Within HSE06@PBE, 3C-SiC (F4̄3m) is found to have a computed VBM–CBM gap of 2.26 eV. In the lab, SiC (F-43m) shows a band gap of 2.3 eV.